Pt substituting for Ge in chalcopyrite CdGeP2 [I-42d] (1 in 8) was studied in HSE06, where its computed maximum bandgap in the neighbourhood of the Fermi energy equals 0.607 eV and its computed highest occupied to lowest unoccupied eigenvalue gap equals 0.000 eV. Measurements on undoped CdGeP2 (I-42d) find a band gap of 1.8 eV. Within DD-RSH-CAM, orthorhombic Sc2S3 [Fddd, #70] is found to have a computed maximum bandgap in the neighbourhood of the Fermi energy of 2.321 eV and a computed highest occupied to lowest unoccupied eigenvalue gap of 2.321 eV. In the lab, it shows a band gap of 2.78 eV. A neutral K-on-Cs antisite in CsKCl2F2 [I4mm] (30-atom cell) was studied in HSE06, where its computed maximum bandgap in the neighbourhood of the Fermi energy equals 4.479 eV and its computed highest occupied to lowest unoccupied eigenvalue gap equals 4.479 eV. Within N12-SX, Ga3Al2PAs4 [P1] is found to have a computed maximum bandgap in the neighbourhood of the Fermi energy of 2.236 eV and a computed highest occupied to lowest unoccupied eigenvalue gap of 2.236 eV. triclinic Ca14Mg4SN11 [P1, #1] was studied in sX-LDA (remark: doubtful: the moment doesn't fit the electron count, so bands are partly filled on this k-mesh), where its computed maximum bandgap in the neighbourhood of the Fermi energy equals 1.101 eV, its computed highest occupied to lowest unoccupied eigenvalue gap equals 0.000 eV and its highest spin moment of any atom equals 0.039 μ_B. Within r2SCAN, monoclinic BaPtAs2O8 [C2/m, #12] is found to have a computed maximum bandgap in the neighbourhood of the Fermi energy of 1.966 eV and a computed highest occupied to lowest unoccupied eigenvalue gap of 1.966 eV. fergusonite YNbO4 [C2/c] was studied in PBEsol+SOC, where its computed maximum bandgap in the neighbourhood of the Fermi energy equals 3.618 eV and its computed highest occupied to lowest unoccupied eigenvalue gap equals 3.618 eV. When it is measured, the band gap is 4.55 eV (monoclinic fergusonite, powder, UV-vis diffuse reflectance). A Te atom occupying an I lattice site in monoclinic RbGeBr2I [P2_1/m, #11] (1 out of 6) was studied in r2SCAN (remark: doubtful: the cells may differ in a second way, such as a distortion that only some of them made, so their differences needn't come from the stated change), where its computed maximum bandgap in the neighbourhood of the Fermi energy equals 1.316 eV. A Sb atom occupying a S lattice site in tetragonal LiAgAl2S4 [I-4, #82] (1 out of 16) was studied in HSEsol, where its computed maximum bandgap in the neighbourhood of the Fermi energy equals 1.361 eV, its computed highest occupied to lowest unoccupied eigenvalue gap equals 0.880 eV, its net spin magnetization integrated over the cell equals 1 μ_B and its highest spin moment of any atom equals 0.298 μ_B. Within HSE06, monoclinic Al2B5N7 [C2, #5] is found to have a computed maximum bandgap in the neighbourhood of the Fermi energy of 4.958 eV and a computed highest occupied to lowest unoccupied eigenvalue gap of 4.958 eV. Within HSE06, cubic Fr2RbBiF6 [Fm-3m, #225] is found to have a computed maximum bandgap in the neighbourhood of the Fermi energy of 6.027 eV and a computed highest occupied to lowest unoccupied eigenvalue gap of 6.027 eV. Within HSE06, orthorhombic MgCu2SiSe4 [Pmn2_1, #31] is found to have a computed maximum bandgap in the neighbourhood of the Fermi energy of 2.112 eV and a computed highest occupied to lowest unoccupied eigenvalue gap of 2.112 eV. The neutral O interstitial in tetragonal CsAgC2 [P4_2/mmc, #131] (32 atoms/cell) was studied in r²SCAN+rVV10, where its computed maximum bandgap in the neighbourhood of the Fermi energy equals 2.313 eV and its computed highest occupied to lowest unoccupied eigenvalue gap equals 2.313 eV. A Se atom occupying a S lattice site in monoclinic Hg3STe2 [C2, #5] (25% Se substitution) was studied in LDA, where its computed maximum bandgap in the neighbourhood of the Fermi energy equals 0.871 eV and its computed highest occupied to lowest unoccupied eigenvalue gap equals 0.871 eV. Ir substituting for Sb (site 2 of 2) in hexagonal GeSb4Te7 [P-3m1] (1 in 12) was studied in HSE06, where its computed maximum bandgap in the neighbourhood of the Fermi energy equals 0.499 eV and its computed highest occupied to lowest unoccupied eigenvalue gap equals 0.499 eV. When GeSb4Te7 (amorphous) is measured, the optical gap is 0.5 eV (film, optical transmission). Within LDA, a Be atom occupying a Mg lattice site in monoclinic ordered Mg0.25Cd0.75S0.25Se0.75 [Cm, #8] (1 out of 4) is found to have a computed maximum bandgap in the neighbourhood of the Fermi energy of 0.825 eV and a computed highest occupied to lowest unoccupied eigenvalue gap of 0.825 eV. Within HSE06, a Ge atom occupying a Bi lattice site in a sheet of SnBiSbTe4 (1 out of 4) is found to have a computed maximum bandgap in the neighbourhood of the Fermi energy of 0.959 eV and a computed highest occupied to lowest unoccupied eigenvalue gap of 0.000 eV. monoclinic Cs2ZnPo2 [C2/c, #15] was studied in PBEsol, where its computed maximum bandgap in the neighbourhood of the Fermi energy equals 1.385 eV and its computed highest occupied to lowest unoccupied eigenvalue gap equals 1.385 eV. Within HSE06, a Pb atom occupying a Sn lattice site in tetragonal Sr2SnO4 [P4_2/ncm, #138] (1 out of 4) is found to have a computed maximum bandgap in the neighbourhood of the Fermi energy of 3.744 eV and a computed highest occupied to lowest unoccupied eigenvalue gap of 3.744 eV. Experimentally, undoped Sr2SnO4 (Cmce) has an optical gap of 4.6 eV (roughly, at an unstated temperature, by optical absorption). Within evGW0@r²SCAN, a Ta atom occupying a Zn lattice site in orthorhombic Cu2ZnSiS4 [Pmn2_1, #31] (1 out of 4) is found to have a computed maximum bandgap in the neighbourhood of the Fermi energy of 0.979 eV and a computed highest occupied to lowest unoccupied eigenvalue gap of 0.773 eV. Experimentally, undoped Cu2ZnSiS4 (wurtz-stannite, Pmn21) has a band gap of 3.1 eV (indirect, E parallel to c, extrapolated to 0 K). The neutral O interstitial in trigonal RbFeGaF6 [P312, #149] (27 atoms/cell) was studied in HSE06, where its computed maximum bandgap in the neighbourhood of the Fermi energy equals 2.504 eV, its computed highest occupied to lowest unoccupied eigenvalue gap equals 0.017 eV, its net spin magnetization integrated over the cell equals 14 μ_B and its highest spin moment of any atom equals 4.005 μ_B. A Cs atom occupying a Ba lattice site in orthorhombic BaYAgTe3 [Cmcm, #63] (1 out of 6) was studied in PBEsol, where its computed maximum bandgap in the neighbourhood of the Fermi energy equals 0.611 eV and its computed highest occupied to lowest unoccupied eigenvalue gap equals 0.000 eV. Within HSE06, a neutral Zn vacancy (3-fold site) in LaZn3N3 [P63/mmc] (42-atom cell) is found to have a computed maximum bandgap in the neighbourhood of the Fermi energy of 0.932 eV, a computed highest occupied to lowest unoccupied eigenvalue gap of 0.174 eV, a net spin magnetization integrated over the cell of 1.998 μ_B and a highest spin moment of any atom of 0.447 μ_B. Within HSE06, a neutral Mg-site vacancy in tetragonal CsMg2Zn2As3 [P-4m2, #115] (32 atoms/cell) is found to have a computed maximum bandgap in the neighbourhood of the Fermi energy of 1.367 eV and a computed highest occupied to lowest unoccupied eigenvalue gap of 0.000 eV.